DFT results

With HSE06 hybrid DFT, we obtain for a 2D form of CdI2-type HfS2 (1 layer) an IP of 6.93 eV.
With RPBE, we obtain for the neutral V_Sn defect (next to 6 S) in rhombohedral ordered SnS1.75Se0.25 in R3m, rhombohedral (24-atom cell) (remark: doubtful: the moment doesn't fit the electron count, so bands are partly filled on this k-mesh) a net spin magnetisation per cell of 3.366 Bohr magnetons and a largest on-site spin moment of 0.536 Bohr magnetons.
Calculations on the Sn_Sb defect in orthorhombic FeSb2 in Pnnm, orthorhombic (6.25% Sn) with r²SCAN+rVV10 yield a DOS within ~0.4 eV of EF of 0.492 states/eV per atom.
With DFT (PBEsol), we obtain for Cu a DOS within ~0.2 eV of EF of 0.299 states/eV per atom and an average Fermi velocity of 10.92 10⁵ m/s.
With DFT (PBE), we obtain for OZn a volume per atom of 12.4 Å³/atom. When OZn (P63mc) is measured, the volume is 11.90 Å³/atom (293 K, diffraction).
With DFT (PBE), we obtain for the Zr_Sc defect in monoclinic O4ScTa in C2/c, monoclinic (1 in 4) an a-axis length of 6.756 Å, a b lattice parameter of 10.71 Å, a cell parameter along the c axis of 4.990 Å, a doped-site bond distance d_avg, averaged over the 8 nearest neighbours of 2.240 Å and a per-atom volume change ΔV/V0 of 0.307 %.
Calculations on the neutral V_W defect in tetragonal O4RuW in P-42_1m, tetragonal (24-atom cell, from the pure elements) with r2SCAN meta-GGA yield a ΔEf of 5.32 eV.
Calculations on orthorhombic C3Hf2Ta in Immm, orthorhombic with PET-OMAD-S (machine-learned potential) (remark: without LO-TO splitting) yield a highest-frequency Γ mode without LO–TO splitting of 645 cm^-1.
Calculations on C substituting for Ge (site 1 of 6) in SnSiGe2 in P3m1 (1 in 18) with PET-OMat-S (machine-learned potential) yield an energy of substitution of 2.55 eV.
Calculations on a (11-20)-oriented trigonal CdHg2Se3 surface in P3m1, trigonal (6.5 Å film) with HSE06 hybrid DFT yield an electron affinity χ of 4.18 eV.
Calculations on cubic Mg3P2 in Pn-3m, cubic with DFT (PBE) yield an electron effective mass m* of 0.31 m_e.
With DFT (PBEsol), we obtain for trigonal BaO2Zn in P3_121, trigonal a calculated minimum vertical band gap of 2.329 eV.
With DFT (PBEsol), we obtain for rutile TiO2 in P42/mnm (remark: doubtful: it includes the strain energy of another functional's geometry) a formation energy of -3.08 eV/atom. When TiO2 (P42/mnm) is measured, the formation enthalpy is -943.9 kJ/mol (298 K, CODATA review of thermochemical data).
With PBE+D3, we obtain for the (111) surface of Au in Fm-3m (9.4 Å film) a DOS within ~0.2 eV of EF of 0.310 states/eV per atom.
Calculations on 8H-ZnS in P63mc with DFT (PBEsol) yield a calculated maximum gap around the Fermi energy of 2.108 eV and a calculated gap between the highest occupied and lowest unoccupied levels of 2.108 eV. Experimentally, it has a band gap of 3.83 eV (8H).
With DFT (PBE), we obtain for a 2D form of O4PbSn3 (remark: doubtful) an IP of 5.43 eV.